Computed values

r2SCAN+rVV10 gives Pm-3m TbMg(110) on R-3m CdCl2(0001) (remark: this method failed a lab check: work of separation) an ideal work of separation (W_sep) of 1.55 J/m2. r2SCAN+rVV10 gives P6/mmm HfB2(0001) on Fm-3m K2Se(111) a shortest film–substrate distance of 3.17 Å and an interfacial dipole of 2.85 eV. r2SCAN+rVV10 gives cubic Mo3Si(100)/Mn5Si3-type Ti5Si3(10-10) an ideal work of separation (W_sep) of 4.42 J/m2, a shortest film–substrate distance of 2.36 Å and a contact potential difference V_CPD of 0.487 eV. r2SCAN+rVV10 gives I4/mmm WSi2(110) on P-4m2 Si3Ge(110) [diamond structure (100)] a shortest film–substrate distance of 2.42 Å and an interfacial dipole of -0.270 eV. r2SCAN+rVV10 gives cubic NaCl(110)/yellow TlI(001), lattice match 2 an ideal work of separation (W_sep) of 0.358 J/m2, a shortest film–substrate distance of 2.96 Å and an interfacial dipole of -0.0550 eV. r2SCAN+rVV10 gives tetragonal MgH2(101)/grossite CaAl4O7(100) an ideal work of separation (W_sep) of 1.14 J/m2, a shortest film–substrate distance of 1.65 Å and an interfacial dipole of 0.774 eV. r2SCAN predicts that NaBeAs [P63/mmc] has a mean atomic volume of 18.7 A^3/atom. Experiment gives it a volume of 18.85 Å³/atom (diffraction). r2SCAN+rVV10 gives body-centered cubic W(110)/tetragonal YPO4(110) (remark: this method failed a lab check: work of separation) an ideal work of separation (W_sep) of 1.36 J/m2. r2SCAN+rVV10 predicts that cubic SrCl2(110)/cubic AlP(110) has an ideal work of separation (W_sep) of 0.448 J/m2, a shortest film–substrate distance of 2.27 Å and an interfacial dipole of -2.17 eV. r2SCAN+rVV10 gives Fm-3m SrS(100) on Fdd2 Ba3P4(110) an ideal work of separation (W_sep) of 0.515 J/m2, a shortest film–substrate distance of 2.97 Å and an interfacial dipole of 0.0921 eV. r2SCAN+rVV10 with HSE06 band edges gives Fm-3m LiF(100) on Fd-3m Si(100) a valence-band offset (LiF minus Si) of -4.70 eV and a conduction-band offset (LiF minus Si) of 6.03 eV. r2SCAN+rVV10 with HSE06 band edges predicts that a cubic GaP(100)/cubic MgSe(100) heterostructure has a valence-band offset (GaP minus MgSe) of 0.872 eV and a conduction-band offset (GaP minus MgSe) of 0.547 eV. r2SCAN+rVV10 predicts that cubic Li2S(111)/cubic CeO2(111) has an ideal work of separation (W_sep) of 1.29 J/m2, a shortest film–substrate distance of 1.84 Å and an interfacial dipole of -1.06 eV. r2SCAN+rVV10 predicts that t-HfO2(001)/orthorhombic CoAsS(010) has an ideal work of separation (W_sep) of 0.701 J/m2, a shortest film–substrate distance of 2.07 Å and an interfacial dipole of 0.283 eV. HSE06 gives Tl3Ga5O12 (thallium gallium oxide) [Pc] a computed energy gap of 2.03 eV. HSE06 + SOC predicts that the InGaAs (In fraction 0.5)/In0.3125Al0.25Ga0.4375As0.8125Sb0.1875 interface, strained to InP (001) has a conduction-band offset (In0.3125Al0.25Ga0.4375As0.8125Sb0.1875 minus In0.5Ga0.5As) of 0.344 eV, a valence-band offset (In0.5Ga0.5As minus In0.3125Al0.25Ga0.4375As0.8125Sb0.1875) of -0.0746 eV, a computed bandgap of In0.5Ga0.5As of 0.652 eV and a computed bandgap of In0.3125Al0.25Ga0.4375As0.8125Sb0.1875 of 0.921 eV. r2SCAN+rVV10 with HSE06 band edges predicts that P63/mmc CuAlO2(10-10) on F-43m SiGe(110) has a valence-band offset (CuAlO2 minus SiGe) of -1.60 eV and a conduction-band offset (CuAlO2 minus SiGe) of 0.896 eV. r2SCAN+rVV10 gives hexagonal Hf(10-10)/trirutile ZnSb2O6(101) a shortest film–substrate distance of 1.95 Å and an interfacial dipole of -1.82 eV. r2SCAN+rVV10 gives La5Si3Br [P6_3/mcm] a magnetic moment per atom of 0.22 μB/atom. r2SCAN+rVV10 predicts that hexagonal Cr2AlC(0001)/cubic ZnS(110), lattice match 3 (remark: this method failed a lab check: work of separation) has an ideal work of separation (W_sep) of 2.38 J/m2. r2SCAN+rVV10 with HSE06 band edges predicts that P63/mmc AuSn(10-10) on Fm-3m NaCl(100) (remark: this method failed a lab check: a barrier's change between two metals on one substrate) has an n-SBH of 2.96 eV and a p-SBH of 3.73 eV. r2SCAN+rVV10 predicts that Pnma LaInO3(001) on P6322 CaTa4O11(10-12) has an ideal work of separation (W_sep) of 1.92 J/m2, a shortest film–substrate distance of 1.98 Å and an interfacial dipole of -1.04 eV. HSE06 + SOC gives the MgZnO (Mg fraction 0.125)/CdZnO (Cd fraction 0.25) interface, strained to Mg0.1875Zn0.8125O (0001) a conduction-band offset (Cd0.25Zn0.75O minus Mg0.125Zn0.875O) of -0.720 eV, a computed bandgap of Mg0.125Zn0.875O of 2.74 eV and a computed bandgap of Cd0.25Zn0.75O of 1.86 eV. r2SCAN+rVV10 with HSE06 band edges gives a tetragonal BiOF(001)/monoclinic La2Si2O7(011) heterostructure a valence-band offset (BiOF minus La2Si2O7) of -1.06 eV and a conduction-band offset (BiOF minus La2Si2O7) of -3.81 eV. r2SCAN+rVV10 with HSE06 band edges gives Pmmn RuB2(110) on I4/mmm Ba2SnO4(001) (remark: this method failed a lab check: a barrier's change between two metals on one substrate) an n-SBH of 1.47 eV and a p-SBH of 2.95 eV. r2SCAN predicts that Ga3Li3Te2S4 [I-42d] has a misfit strain for the best simple symmetry-preserving match to GaAs(001) of 3.9 %. r2SCAN gives Tl2SrO4 (thallium strontium oxide) [Pnma] a shear modulus of 45 GPa and a modulus of elasticity of 119 GPa. r2SCAN+rVV10 with HSE06 band edges gives a hexagonal CdS(10-10)/TiO2(110) [P4_2/mnm] heterostructure a valence-band offset (CdS minus TiO2) of 1.40 eV and a conduction-band offset (CdS minus TiO2) of 0.217 eV. r2SCAN+rVV10 predicts that orthorhombic BaPd(010)/cubic HfN(100) has an ideal work of separation (W_sep) of 0.751 J/m2, a shortest film–substrate distance of 3.06 Å and a contact potential difference V_CPD of 0.0478 eV. r2SCAN+rVV10 predicts that P63mc GaN(11-20) on F-43m GaP(100) has an ideal work of separation (W_sep) of 1.76 J/m2, a shortest film–substrate distance of 1.93 Å and an interfacial dipole of 0.496 eV. r2SCAN gives wurtzite-derived BeSiN2 a density ρ of 3.24 g/cm3, an energy above the convex hull of competing phases of -145 meV atom⁻¹ and a cohesion energy of 5.90 eV per atom. Experiment gives it a density of 3.24 g/cm³ (298 K, X-ray). r2SCAN+rVV10 predicts that cubic MgS(100)/cubic spinel ZnAl2S4(100) has an ideal work of separation (W_sep) of 0.396 J/m2, a shortest film–substrate distance of 2.42 Å and an interfacial dipole of -0.792 eV.